DFT results

According to HSE, W substituting for Ti in TiPd2Au4 (C2/m) (1 in 4) has a substitutional energy of 2.94 eV. According to HSEsol, a nanosheet of rhombohedral AsP (R-3m, no. 166) (1 layer) has a calculated band gap E$_{g}$ of 2.50 eV. As measured, bulk P0.5As0.5 (alloy, Cmce) has a band gap of 0.26 eV (absorption edge from polarised infrared reflection).